Relaxed structures from a DFT study of interstitial Zn in GaSb (F-43m); neutral

They can include metastable forms, forms that only their symmetry keeps from distorting, and reference structures, such as a clean host or a free molecule. Many lattices were held, and may come from another functional.

A supercell with the defect (32 Ga, 32 Sb and 1 Zn atoms), relaxed in r2SCAN:
65
Lattice="0 12.2716 0 -12.2716 0 0 0 0 12.2716" pbc="T T T"
Ga -9.173 3.096 0.03
Ga -3.085 3.077 0.01
Ga -6.128 6.143 0.004
Ga -0.01 6.151 0.01
Ga -9.194 9.186 0.009
Ga -3.079 9.191 0.003
Ga -0.039 12.233 0.037
Ga -6.12 12.26 0.008
Sb -4.603 1.532 1.542
Sb -1.536 4.602 1.535
Sb -10.737 7.668 1.542
Sb -4.603 7.668 1.536
Sb -7.668 10.735 1.535
Sb -10.742 1.533 1.567
Sb -7.639 4.628 1.564
Sb -1.567 10.699 1.57
Ga -6.126 3.068 3.078
Ga -0.011 3.078 3.085
Ga -9.2 6.143 3.076
Ga -3.069 6.134 3.068
Ga -6.136 9.202 3.068
Ga -0.001 9.189 3.08
Ga -9.196 12.261 3.082
Ga -3.079 12.267 3.078
Sb -7.662 1.531 4.601
Sb -1.543 1.532 4.602
Sb -10.738 4.611 4.602
Sb -4.602 4.602 4.602
Sb -7.667 7.668 4.601
Sb -1.537 7.667 4.603
Sb -10.737 10.726 4.602
Sb -4.603 10.734 4.602
Ga -9.194 3.077 6.119
Ga -3.078 3.068 6.126
Ga -6.135 6.134 6.135
Ga -0.004 6.144 6.128
Ga -9.2 9.192 6.126
Ga -3.069 9.202 6.135
Ga -6.127 12.267 6.126
Ga -0.01 12.26 6.119
Sb -10.739 1.533 7.636
Sb -1.565 4.629 7.64
Sb -7.638 10.705 7.639
Sb -4.602 1.532 7.661
Sb -7.668 4.602 7.668
Sb -10.737 7.668 7.661
Sb -4.601 7.668 7.667
Sb -1.535 10.734 7.668
Ga -6.119 3.076 9.194
Ga -0.032 3.096 9.174
Ga -9.194 6.15 9.193
Ga -3.078 6.143 9.2
Ga -6.126 9.191 9.201
Ga -0.01 9.185 9.194
Ga -9.174 12.237 9.169
Ga -3.085 12.259 9.193
Zn -10.742 1.525 10.741
Sb -7.638 1.531 10.734
Sb -1.57 1.531 10.739
Sb -10.738 4.634 10.738
Sb -4.603 4.61 10.738
Sb -7.661 7.667 10.737
Sb -1.543 7.668 10.738
Sb -10.74 10.703 10.739
Sb -4.602 10.726 10.737

A supercell with the defect (108 Ga, 108 Sb and 1 Zn atoms), relaxed in r2SCAN:
217
Lattice="0 18.4074 0 -18.4074 0 0 0 0 18.4074" pbc="T T T"
Ga -6.138 -0.001 0.001
Ga -15.304 3.103 0.035
Ga -9.201 3.069 0.001
Ga -3.089 3.079 0.01
Ga -6.139 6.141 0
Ga -12.254 6.153 0.006
Ga -0.01 6.157 0.01
Ga -15.338 9.206 0.001
Ga -9.198 9.209 0
Ga -3.073 9.207 0
Ga -12.266 12.269 0
Ga -6.141 12.267 0
Ga -0.001 12.27 0.001
Ga -15.329 15.319 0.01
Ga -9.2 15.335 0
Ga -3.085 15.323 0.006
Ga -12.25 18.397 0.01
Ga -0.035 18.372 0.035
Sb -10.731 1.537 1.543
Sb -4.609 1.53 1.543
Sb -7.669 4.603 1.535
Sb -1.536 4.603 1.536
Sb -16.87 7.676 1.543
Sb -10.727 7.68 1.538
Sb -4.603 7.67 1.535
Sb -13.805 10.738 1.535
Sb -7.67 10.737 1.536
Sb -1.535 10.736 1.535
Sb -16.877 13.798 1.543
Sb -10.737 13.804 1.535
Sb -4.613 13.794 1.538
Sb -13.804 16.871 1.536
Sb -7.671 16.872 1.535
Sb -16.874 1.534 1.569
Sb -13.767 4.64 1.573
Sb -1.573 16.834 1.573
Ga -9.2 0 3.072
Ga -12.254 3.074 3.084
Ga -6.139 3.069 3.072
Ga -0.01 3.079 3.089
Ga -9.2 6.138 3.069
Ga -3.069 6.137 3.069
Ga -15.333 6.153 3.084
Ga -12.27 9.207 3.069
Ga -6.136 9.204 3.068
Ga 0 9.207 3.072
Ga -15.338 12.269 3.072
Ga -9.203 12.272 3.068
Ga -3.069 12.269 3.069
Ga -12.27 15.339 3.069
Ga -6.138 15.338 3.069
Ga -0.006 15.323 3.084
Ga -15.329 18.397 3.089
Ga -3.085 18.402 3.084
Sb -13.797 1.537 4.609
Sb -7.67 1.534 4.606
Sb -1.543 1.53 4.609
Sb -16.87 4.61 4.609
Sb -10.727 4.605 4.613
Sb -4.603 4.602 4.603
Sb -13.802 7.68 4.613
Sb -7.669 7.67 4.603
Sb -1.535 7.67 4.603
Sb -16.874 10.737 4.606
Sb -10.737 10.738 4.603
Sb -4.603 10.736 4.603
Sb -13.805 13.804 4.603
Sb -7.671 13.804 4.603
Sb -1.538 13.794 4.613
Sb -16.877 16.864 4.609
Sb -10.737 16.872 4.603
Sb -4.613 16.869 4.613
Ga -12.266 0 6.139
Ga -6.141 0 6.14
Ga -0.001 -0.001 6.138
Ga -15.338 3.069 6.138
Ga -9.198 3.068 6.14
Ga -3.073 3.069 6.139
Ga -12.27 6.138 6.138
Ga -6.136 6.137 6.136
Ga 0 6.141 6.139
Ga -15.339 9.209 6.14
Ga -9.203 9.204 6.136
Ga -3.069 9.204 6.136
Ga -12.27 12.272 6.136
Ga -6.136 12.272 6.136
Ga 0 12.267 6.14
Ga -15.338 15.335 6.139
Ga -9.203 15.339 6.136
Ga -3.069 15.338 6.138
Sb -16.874 1.534 7.67
Sb -10.735 1.534 7.67
Sb -4.606 1.534 7.67
Sb -13.805 4.603 7.671
Sb -7.67 4.603 7.67
Sb -1.535 4.603 7.669
Sb -16.874 7.673 7.67
Sb -10.737 7.67 7.671
Sb -4.603 7.67 7.669
Sb -13.804 10.737 7.67
Sb -7.67 10.737 7.67
Sb -1.536 10.737 7.67
Sb -16.874 13.802 7.67
Sb -10.737 13.804 7.669
Sb -4.603 13.804 7.671
Sb -13.805 16.872 7.669
Sb -7.67 16.871 7.67
Sb -1.535 16.872 7.671
Ga -15.338 -0.001 9.201
Ga -9.198 0 9.198
Ga -3.073 0 9.2
Ga -12.266 3.069 9.2
Ga -6.141 3.068 9.198
Ga -0.001 3.069 9.201
Ga -15.338 6.141 9.2
Ga -9.203 6.137 9.203
Ga -3.069 6.138 9.2
Ga -12.27 9.204 9.203
Ga -6.136 9.204 9.203
Ga 0 9.209 9.198
Ga -15.339 12.267 9.198
Ga -9.203 12.272 9.203
Ga -3.069 12.272 9.203
Ga -12.27 15.338 9.2
Ga -6.136 15.339 9.203
Ga 0 15.335 9.2
Sb -13.797 1.53 10.731
Sb -7.67 1.534 10.735
Sb -1.543 1.537 10.731
Sb -16.877 4.61 10.731
Sb -10.737 4.602 10.737
Sb -4.613 4.605 10.727
Sb -13.805 7.67 10.737
Sb -7.671 7.67 10.737
Sb -1.538 7.68 10.727
Sb -16.874 10.737 10.735
Sb -10.737 10.736 10.737
Sb -4.603 10.738 10.737
Sb -13.802 13.794 10.727
Sb -7.669 13.804 10.737
Sb -1.535 13.804 10.737
Sb -16.87 16.864 10.731
Sb -10.727 16.869 10.727
Sb -4.603 16.872 10.737
Ga -6.139 0 12.266
Ga -15.329 3.079 12.25
Ga -9.2 3.069 12.266
Ga -3.085 3.074 12.254
Ga -12.27 6.137 12.27
Ga -6.138 6.138 12.27
Ga -0.006 6.153 12.254
Ga -15.338 9.207 12.266
Ga -9.203 9.204 12.27
Ga -3.069 9.207 12.27
Ga -12.27 12.269 12.27
Ga -6.136 12.272 12.27
Ga 0 12.269 12.266
Ga -15.333 15.323 12.254
Ga -9.2 15.338 12.27
Ga -3.069 15.339 12.27
Ga -12.254 18.402 12.254
Ga -0.01 18.397 12.25
Sb -16.874 1.534 13.771
Sb -10.731 1.53 13.797
Sb -4.609 1.537 13.797
Sb -13.804 4.603 13.804
Sb -7.671 4.603 13.805
Sb -1.573 4.64 13.767
Sb -16.877 7.676 13.797
Sb -10.737 7.67 13.805
Sb -4.613 7.68 13.802
Sb -13.805 10.736 13.805
Sb -7.67 10.737 13.804
Sb -1.535 10.738 13.805
Sb -16.87 13.798 13.797
Sb -10.727 13.794 13.802
Sb -4.603 13.804 13.805
Sb -13.767 16.834 13.767
Sb -7.669 16.872 13.805
Sb -1.536 16.871 13.804
Ga -9.201 -0.001 15.338
Ga -12.25 3.079 15.328
Ga -6.138 3.069 15.338
Ga -0.035 3.103 15.304
Ga -9.2 6.141 15.338
Ga -15.329 6.157 15.328
Ga -3.085 6.153 15.333
Ga -12.266 9.207 15.338
Ga -6.141 9.209 15.339
Ga -0.001 9.206 15.338
Ga -15.338 12.27 15.338
Ga -9.198 12.267 15.339
Ga -3.073 12.269 15.338
Ga -12.254 15.323 15.333
Ga -6.139 15.335 15.338
Ga -0.01 15.319 15.328
Ga -15.304 18.372 15.304
Ga -3.089 18.397 15.328
Zn -16.873 1.534 16.873
Sb -13.771 1.534 16.874
Sb -7.67 1.534 16.874
Sb -1.569 1.534 16.874
Sb -16.874 4.637 16.874
Sb -10.731 4.61 16.877
Sb -4.609 4.61 16.87
Sb -13.797 7.676 16.877
Sb -7.67 7.673 16.874
Sb -1.543 7.676 16.87
Sb -16.874 10.737 16.874
Sb -10.735 10.737 16.874
Sb -4.606 10.737 16.874
Sb -13.797 13.798 16.87
Sb -7.67 13.802 16.874
Sb -1.543 13.798 16.877
Sb -16.874 16.838 16.874
Sb -10.731 16.864 16.87
Sb -4.609 16.864 16.877

A supercell with the defect (32 Ga, 32 Sb and 1 Zn atoms), relaxed in HSE06 with r2SCAN's correction to the forces for the k-mesh:
65
Lattice="0 12.2056 0 -12.2056 0 0 0 0 12.2056" pbc="T T T"
Ga -9.11 3.095 0.046
Ga -3.066 3.06 0.009
Ga -6.093 6.113 0.002
Ga -0.007 6.117 0.006
Ga -9.146 9.14 0.009
Ga -6.089 12.2 0.006
Ga -0.052 12.155 0.051
Sb -4.577 1.527 1.532
Sb -1.526 4.58 1.525
Sb -10.679 7.628 1.532
Sb -4.577 7.629 1.526
Sb -7.626 10.68 1.526
Sb -10.682 1.524 1.553
Sb -7.589 4.616 1.569
Sb -1.57 10.635 1.57
Ga -3.065 0 3.064
Ga -6.091 3.051 3.066
Ga -0.009 3.06 3.065
Ga -9.154 6.115 3.065
Ga -3.051 6.103 3.05
Ga 0.001 9.141 3.065
Ga -6.103 9.155 3.05
Ga -9.146 12.197 3.065
Sb -7.622 1.526 4.578
Sb -1.532 1.527 4.577
Sb -10.68 4.585 4.577
Sb -4.577 4.581 4.576
Sb -7.625 7.63 4.576
Sb -1.527 7.629 4.577
Sb -10.679 10.674 4.577
Sb -4.577 10.679 4.577
Ga -9.148 3.059 6.09
Ga -3.066 3.051 6.09
Ga -6.103 6.103 6.103
Ga -0.003 6.113 6.093
Ga -9.155 9.14 6.09
Ga -3.051 9.155 6.103
Ga -6.093 12.203 6.092
Ga -0.006 12.2 6.089
Sb -10.68 1.525 7.603
Sb -4.578 1.526 7.622
Sb -7.628 4.579 7.627
Sb -1.57 4.617 7.588
Sb -10.68 7.628 7.622
Sb -4.576 7.63 7.625
Sb -7.588 10.635 7.587
Sb -1.526 10.68 7.626
Ga -6.092 3.058 9.147
Ga -0.048 3.097 9.109
Ga -9.148 6.115 9.147
Ga -0.009 9.14 9.146
Ga -9.109 12.156 9.108
Ga -3.066 12.197 9.145
Ga -3.066 6.115 9.154
Ga -6.09 9.14 9.155
Zn -10.684 1.519 10.679
Sb -7.605 1.524 10.679
Sb -1.555 1.525 10.681
Sb -10.68 4.602 10.681
Sb -4.578 4.583 10.679
Sb -7.622 7.628 10.68
Sb -1.532 7.629 10.679
Sb -10.682 10.652 10.682
Sb -4.577 10.675 10.679
Ga -3.065 9.141 12.204

A supercell with the defect (32 Ga, 32 Sb and 1 Zn atoms), relaxed in PBEsol with r2SCAN's correction to the forces for the k-mesh:
65
Lattice="0 12.2541 0 -12.2541 0 0 0 0 12.2541" pbc="T T T"
Ga -9.147 3.107 0.044
Ga -3.074 3.071 0.008
Ga -6.115 6.139 -0.001
Ga -0.008 6.137 0.008
Ga -9.183 9.18 0.008
Ga -3.076 9.178 -0.001
Ga -6.117 12.246 0.008
Ga -0.044 12.21 0.044
Sb -4.595 1.532 1.536
Sb -1.533 4.597 1.533
Sb -10.722 7.659 1.536
Sb -4.595 7.659 1.534
Sb -7.657 10.721 1.533
Sb -10.722 1.532 1.551
Sb -7.619 4.635 1.571
Sb -1.571 10.683 1.571
Ga -3.076 0.001 3.076
Ga -6.115 3.062 3.076
Ga -0.008 3.071 3.074
Ga -9.192 6.139 3.076
Ga -3.064 6.127 3.064
Ga -6.127 9.19 3.064
Ga 0.001 9.178 3.076
Ga -9.183 12.246 3.074
Sb -7.654 1.532 4.595
Sb -1.536 1.532 4.595
Sb -10.722 4.6 4.595
Sb -4.595 4.598 4.595
Sb -7.656 7.659 4.595
Sb -1.534 7.659 4.595
Sb -10.722 10.718 4.595
Sb -4.595 10.72 4.595
Ga -6.115 0.001 6.115
Ga -9.183 3.071 6.117
Ga -3.076 3.062 6.115
Ga -6.127 6.127 6.127
Ga 0.001 6.139 6.115
Ga -9.192 9.178 6.115
Ga -3.064 9.19 6.127
Ga -0.008 12.246 6.117
Sb -10.722 1.532 7.639
Sb -1.571 4.635 7.619
Sb -7.619 10.683 7.619
Sb -4.595 1.532 7.654
Sb -7.657 4.597 7.657
Sb -10.722 7.659 7.654
Sb -4.595 7.659 7.656
Sb -1.533 10.721 7.657
Ga -0.044 3.107 9.147
Ga -9.147 12.21 9.147
Ga -6.117 3.071 9.183
Ga -9.183 6.137 9.183
Ga -3.076 6.139 9.192
Ga -6.115 9.178 9.192
Ga -0.008 9.18 9.183
Ga -3.074 12.246 9.183
Zn -10.722 1.532 10.722
Sb -7.639 1.532 10.722
Sb -1.551 1.532 10.722
Sb -10.722 4.615 10.722
Sb -4.595 4.6 10.722
Sb -7.654 7.659 10.722
Sb -1.536 7.659 10.722
Sb -10.722 10.703 10.722
Sb -4.595 10.718 10.722
